Simulation summary

copper iron sulfide (I4̄), +1.5% uniaxial strain along [001] | r2SCAN | calculated band gap 0.36 eV; vs experiment: unstrained CuFeS2 (chalcopyrite, I-42d): band gap 0.53 eV (298 K)
Ga2O3 (P63/mmc) | MACE-MPA-0+D3(BJ) (machine-learned potential) | G_VRH 76.74 GPa | Hill Young's modulus EH 203.0 GPa | C11 299.1 GPa | C12 203.0 GPa | C13 104.8 GPa | C33 304.3 GPa; vs experiment: Ga2O3 (C2/m): shear modulus 79.9 GPa (single crystal, resonant ultrasound spectroscopy); Ga2O3 (β, C2/m): Young's modulus 261 GPa (single crystal, thin suspended crystal, nanomechanical resonator)